Crystal & Space group & Functional & Result & experimental value \\
\hline
W2NiB2 & Immm & r²SCAN & magnetic moment 0.00 μB per atom & - \\
LiBaTaO4 & P4/nmm & r²SCAN & formation energy -3.01 eV per atom & - \\
TaNbS2Cl6 & Cc & HSE06 & computed band gap 2.00 eV & - \\
Ta7Os2Sn & R-3m & r²SCAN & density 16.99 g/cm³; energy above competing phases 114 meV/atom; cohesive energy 7.72 eV/atom; states at Fermi level 0.40 per eV per atom & - \\
TlHgO2Cl & C2/m & HSE06 & computed least direct gap 1.90 eV; density 7.60 g/cm³ & - \\
NiCoMnF6 & P42nm & r2SCAN+U & formation energy -2.54 eV per atom & - \\
Li3AsO4 & I-42m & PBE & formation energy -1.91 eV per atom & Li3AsO4 (Pmn21): formation enthalpy = -1702 kJ/mol (298 K, Barin's thermochemical tables) \\
PbFeBr4 & C2/m & r2SCAN+rVV10 & volume 30.2 Å³ per atom & - \\
Cs2RbAu3 & P-3m1 & r²SCAN & formation energy -0.28 eV per atom & - \\
SmRu2Si2 & I4/mmm & PBE & volume 17.1 Å³ per atom & - \\
Cs2Be2PtSe4 & Cmc21 & r2SCAN+rVV10 & density 5.73 g/cm³; energy above competing phases 10 meV/atom; cohesive energy 3.93 eV/atom & - \\
Re2BeSi3 & C222 & r²SCAN & density 10.50 g/cm³; cohesive energy 5.85 eV/atom & - \\
monoclinic NaMnO2 & - & r2SCAN+U+rVV10 & density 4.29 g/cm³; energy above competing phases -62 meV/atom & NaMnO2 (β, Pmmn): density = 4.2 g/cm³ \\
RbFeS2 & Immm & r²SCAN & formation energy -1.05 eV per atom & - \\
TlSe-type TlS & - & optB86b-vdW & density 7.54 g/cm³; energy above competing phases 28 meV/atom & density = 7.61 g/cm³ (tetragonal) \\
TiOF2 & P-6m2 & r²SCAN & magnetic moment 0.00 μB per atom & - \\